Simulation summary

DFT-HSE06 gives SrCu6Ge2 (P4/mmm) a calculated band gap E_g of 0.00 eV.
GW (G₀W₀@r²SCAN) gives Ag₂VO₂(AsO₄) (P1̄) a calculated band gap E_g of 3.16 eV.
r²SCAN+rVV10 gives C9H14N4O4 (P21) a calculated band gap E_g of 3.51 eV.
DFT-r2SCAN predicts that PdRh₂Te₄ (C2/m) has a calculated band gap E_g of 0.00 eV.
DFT-r2SCAN predicts that sodium hydrogen difluoride (I4/mcm) has a calculated band gap E_g of 8.08 eV.
DFT-HSE06 predicts that K₂TeI₂Cl₄ (I4/m) has a calculated band gap E_g of 2.45 eV.
DFT-HSE06 predicts that SrPt₃Ge₂ (C2/m) has a calculated band gap E_g of 0.00 eV.
DFT-r2SCAN predicts that Hf₂Ir₂Au (P4/mbm) has a calculated band gap E_g of 0.00 eV.
DFT-HSE06 gives CsBaTiF₆ (Imma) a calculated band gap E_g of 3.18 eV.
DFT-HSE06 predicts that TlCaVCl₆ (P312) has a calculated band gap E_g of 2.64 eV.
DFT-HSE06 gives Cr₃VTe₈ (P1̄) a calculated band gap E_g of 0.00 eV.
DFT-HSE06 gives Sr₆V₉O₂S₂₂ (P1̄) a calculated band gap E_g of 1.02 eV.
r²SCAN+rVV10 gives Y6CTe3Se2 (C2/m) a calculated band gap E_g of 0.00 eV.
DFT-HSE06 gives CdVSbO₆ (P3̄1c) a calculated band gap E_g of 2.92 eV.
r²SCAN+rVV10 gives Na₂AgAuTe₂ (P6̄m2) a calculated band gap E_g of 0.00 eV.
DFT-HSE06 gives Co₃AlO₆ (C2/m) a calculated band gap E_g of 0.44 eV.
DFT-HSE06 gives MnInF₃ (Pm3̄m) a calculated band gap E_g of 3.94 eV.
DFT-r2SCAN predicts that LiAcPH (P4/nmm) has a calculated band gap E_g of 1.02 eV.
DFT-HSE06 predicts that Co3P6O20 (C2221) has a calculated band gap E_g of 1.53 eV.
DFT-HSE06 predicts that Sr₄Ti₃Nb₂O₁₅ (R3̄m) has a calculated band gap E_g of 3.12 eV.
DFT-HSE06 gives CaCl₂·H₂O (Pnma) a calculated band gap E_g of 6.75 eV.
DFT-r2SCAN gives Hf5SnGe2 (I4/mcm) a calculated band gap E_g of 0.00 eV.
DFT-r2SCAN gives Ti₂CuAs₃ (P4̄m2) a calculated band gap E_g of 0.00 eV.
DFT-HSE06 predicts that RbCr₃Se₃ (P6₃/m) has a calculated band gap E_g of 1.66 eV.
DFT-HSE06 gives FeTe6O13 (P-1) a calculated band gap E_g of 2.57 eV.
DFT-HSE06 predicts that RbSmHgTe₃ (Cmcm) (remark: 4f levels left out) has a calculated band gap E_g of 1.63 eV.
DFT-HSE06 predicts that CsLiPtCl₆ (P312) has a calculated band gap E_g of 3.53 eV.
DFT-r2SCAN gives Rh2O3(II)-type aluminum oxide a calculated band gap E_g of 6.56 eV. In experiments on Al2O3 (R-3c), the band gap is 8.8 eV.
DFT-HSE06 gives KRhPu2S4 (Cmcm) a calculated band gap E_g of 0.00 eV.
r²SCAN+rVV10 predicts that La₄InBiN (Cmcm) has a calculated band gap E_g of 0.00 eV.
DFT-HSE06 gives Cu₂NiSn (Pmmn) a calculated band gap E_g of 0.00 eV.
DFT-r2SCAN gives Cs₂CuU₃O₁₂ (R3̄m) a calculated band gap E_g of 0.00 eV.